* Cu3Au-type TiZn3: PBEsol calculated density 7.077 g cm⁻³, average distance from each atom to its closest neighbor 2.725 Å, cell length a 3.854 Å, average distance from the Ti site to its 12 nearest neighbors 2.725 Å [measured: a = 3.958 Å (L1_2 (AuCu3 type))]
* rhombohedral NiAg in R-3m, no. 166: PBEsol calculated density 10.20 g cm⁻³, average distance from each atom to its closest neighbor 2.661 Å, cell length a 2.693 Å, c-axis lattice parameter 12.96 Å, d_min(Ag–any atom) 2.661 Å
* WReTe4 in P-6m2: rev-vdW-DF2 calculated density 9.485 g cm⁻³, average distance from each atom to its closest neighbor 2.720 Å, cell length a 3.600 Å, c-axis lattice parameter 13.74 Å, average distance from the W site to its 6 nearest neighbors 2.748 Å
* Cu3Au-type PtNi3: PBE calculated density 12.62 g cm⁻³, average distance from each atom to its closest neighbor 2.584 Å, cell length a 3.655 Å, average distance from the Ni site to its 12 nearest neighbors 2.584 Å [measured: a = 3.646 Å (295 K)]
* GaBAsSb in R3m: PBE calculated density 5.665 g cm⁻³, average distance from each atom to its closest neighbor 2.282 Å, cell length a 3.338 Å, c-axis lattice parameter 25.27 Å, average distance from the B site to its 4 nearest neighbors 2.116 Å
* PbSi7 in I-42m: PBE calculated density 3.737 g cm⁻³, average distance from each atom to its closest neighbor 2.403 Å, cell length a 5.643 Å, c-axis lattice parameter 11.27 Å, average distance from the Pb site to its 4 nearest neighbors 2.639 Å
* trigonal In2GaAs3 in P3m1, no. 156: PBEsol calculated density 5.494 g cm⁻³, average distance from each atom to its closest neighbor 2.543 Å, cell length a 4.207 Å, c-axis lattice parameter 10.34 Å, average distance from the As site to its 4 nearest neighbors 2.580 Å
* cubic Al4MgZnS8 in F-43m, no. 216: PBEsol calculated density 2.958 g cm⁻³, average distance from each atom to its closest neighbor 2.374 Å, cell length a 10.06 Å, average distance from the Al site to its 6 nearest neighbors 2.415 Å
* Ga6AsSb5 in Cm: r2SCAN calculated density 5.487 g cm⁻³, average distance from each atom to its closest neighbor 2.589 Å, cell length a 18.61 Å, b 4.291 Å, c-axis lattice parameter 8.582 Å, lattice parameter β (conventional cell) 103.3 degrees
* Mg2Zn2S3Se in P3m1: r2SCAN calculated density 3.359 g cm⁻³, average distance from each atom to its closest neighbor 2.398 Å, cell length a 3.958 Å, c-axis lattice parameter 12.92 Å, average distance from the Mg site to its 4 nearest neighbors 2.437 Å
* PtSTe in P3m1: PBE+D3(BJ) calculated density 9.761 g cm⁻³, average distance from each atom to its closest neighbor 2.543 Å, cell length a 3.836 Å, c-axis lattice parameter 4.736 Å, average distance from the Pt site to its 3 nearest neighbors 2.498 Å
* orthorhombic WTiC2 in Pmm2, no. 25: PBEsol calculated density 10.18 g cm⁻³, average distance from each atom to its closest neighbor 2.166 Å, cell length a 2.781 Å, b 2.929 Å, c-axis lattice parameter 5.124 Å, average distance from the Ti site to its 6 nearest neighbors 2.221 Å
* face-centered cubic Al: PBEsol calculated density 2.759 g cm⁻³, average distance from each atom to its closest neighbor 2.842 Å, cell length a 4.020 Å, average distance from the Al site to its 12 nearest neighbors 2.842 Å [measured: density = 2.7 g/cm³ (cubic, 293 K), a = 4.05 Å]
* Zr2VNb2N5 in R3m: PBEsol calculated density 7.676 g cm⁻³, average distance from each atom to its closest neighbor 2.178 Å, cell length a 3.114 Å, c-axis lattice parameter 37.80 Å, average distance from the V site to its 6 nearest neighbors 2.111 Å
* trigonal PtTe2 in P-3m1, no. 164: rev-vdW-DF2 calculated density 9.951 g cm⁻³, average distance from each atom to its closest neighbor 2.721 Å, cell length a 4.073 Å, c-axis lattice parameter 5.230 Å, average distance from the Te site to its 3 nearest neighbors 2.721 Å [measured: density = 10.16 g/cm³ (moncheite), a = 4, c = 5.19 Å (hexagonal)]
* trigonal Zr2S3Se in P-3m1, no. 164: PBE+D3(BJ) calculated density 4.412 g cm⁻³, average distance from each atom to its closest neighbor 2.577 Å, cell length a 3.660 Å, c-axis lattice parameter 23.21 Å, average distance from the Zr site to its 6 nearest neighbors 2.589 Å